r2SCAN-L gives Zr2TiBi (Cmcm) (-2.25% uniaxial strain along [001]) a DOS within ~0.2 eV of E_F of 1.103 states/eV per atom.
Measurements on Fe2B (I4/mcm) find an ordered moment of 1.9 μB (tetragonal CuAl2-type, for Fe). LAK gives tetragonal Fe2B (I4/mcm) a DOS within ~0.2 eV of E_F of 0.439 states/eV per atom, a spin polarization near the Fermi level of -45.54 % and a max. atomic spin moment m_s of 2.578 μ_B.
GGA-PBEsol gives B5N3PAs (Imm2) an electron effective mass of 0.31 m_0.
r2SCAN+rVV10 predicts that MoOCl4 (I4) has a mass density of 3.081 g cm⁻³, an avg. NN distance r_NN of 2.093 angstrom, a lattice parameter a of 8.273 angstrom, a c of 3.997 angstrom and a Mo-site bond distance averaged over the first neighbor shell of 1.695 angstrom.
HSE predicts that FeB (P-6m2) (+0.75% uniaxial strain along [1-100]) has a DOS within ~0.2 eV of E_F of 0.274 states/eV per atom, an average Fermi velocity of 5.680 10⁵ m/s, an energy relative to the unstrained structure of 0.630 meV/atom and a uniaxial stress σ (positive in tension) of 3.422 GPa.
Measurements on MgLa (Pm-3m) find a volume of 31.05 Å³/atom (diffraction). r²SCAN predicts that B2 MgLa (Pm-3m) has a mean atomic volume of 32 Å³/atom.
r²SCAN gives Sr2HfTiO6 (I4/m) (+1.5% [001]/[110] shear strain) (remark: doubtful) an orientationally averaged effective hole mass (harmonic average) of 1.772 m_0.
DFT-LDA predicts that MnZrO3 (R3c) has a total magnetic moment per atom of 0.0 μ_B/atom.
r²SCAN gives fergusonite YNbO4 (C2/c) (-2.25% biaxial (010) strain at constant perpendicular cell length) an energy relative to the unstrained structure of 17.84 meV/atom and a ⟨σ_∥⟩ (tension positive) of -10.41 GPa.
Measurements on PbF2 (Fm-3m) find a band gap of 5.84 eV (298 K, reflectance). HSE gives PbF2 (P4/nmm) a calculated VBM–CBM gap of 5.3 eV.
HSE12 gives Sr2Pd3ZnGe4 (P-4m2) a calculated VBM–CBM gap of 0.0 eV.
GGA-PBEsol predicts that MgIn2Se4 (P-42m) has a lattice parameter a of 5.776 angstrom, a c of 5.840 angstrom, a mass density of 4.857 g cm⁻³ and an avg. NN distance r_NN of 2.587 angstrom.
PBEsol+SOC gives MnPdSeS3 (Cm) a max. atomic spin moment m_s of 2.812 μ_B and a largest absolute orbital contribution to an atom's magnetic moment of 0.008 μ_B.
r²SCAN gives ScSi2 (Fm-3m) a mass density of 2.785 g cm⁻³, an avg. NN distance r_NN of 2.695 angstrom, a lattice parameter a of 6.225 angstrom and a shortest Sc–X distance (X any atom) of 2.695 angstrom.
PET-OMat-S (machine-learned potential) gives Mg2Hf2Zr (I4/mmm) a bulk modulus B of 66 GPa.
r²SCAN predicts that Fr3CsBrCl3 (Amm2) (remark: doubtful) has an orientationally averaged effective hole mass (harmonic average) of 1.894 m_0.
r2SCAN+D3(BJ) predicts that RhTeCl (C2/m) (+2.4% [001]/[010] shear strain) (remark: doubtful) has an electron effective mass of 0.46 m_0.
OFR2 predicts that Au7Ni2 (P-31m) has a calculated VBM–CBM gap of 0.0 eV.
MACE-MPA-0 (machine-learned potential) predicts that CdMnSn (P4/nmm) (remark: not the ground state) has a single-crystal elastic constant C44 of 11.28 GPa, a highest Γ-point phonon frequency of the simulation cell of 161.7 cm^-1, a Poisson's ratio (Voigt–Reuss–Hill average) of 0.334, a longitudinal wave velocity of the polycrystalline aggregate of 3.176 km s⁻¹, a S-wave velocity of the polycrystalline material of 1.587 km s⁻¹ and a Debye temperature derived from elastic moduli of 191.5 K.
r²SCAN gives CoPd2Sb8 (P-1) a calculated VBM–CBM gap of 0.0 eV.
SevenNet-0 (machine-learned potential) gives YTaO4 (P-4m2) a frequency of the lowest Γ-point optical mode (negative values denote imaginary frequencies) of -133.2 cm^-1.
HISS predicts that NbZrW2C4 (P2/m) (on the lattice of HfZrW2C4) has a DOS within ~0.2 eV of E_F of 0.273 states/eV per atom.
HSE06+D3(BJ) predicts that Ta2SnS4Se2 (P3m1) has a calculated VBM–CBM gap of 0.0 eV.
Measurements on unstrained HgSe (zinc blende, F-43m) find an electron mass of 0.03 m_e. r2SCAN+rVV10 gives cinnabar-type HgSe (+1.2% [11-20]/[1-100] shear strain) an electron effective mass of 0.62 m_0.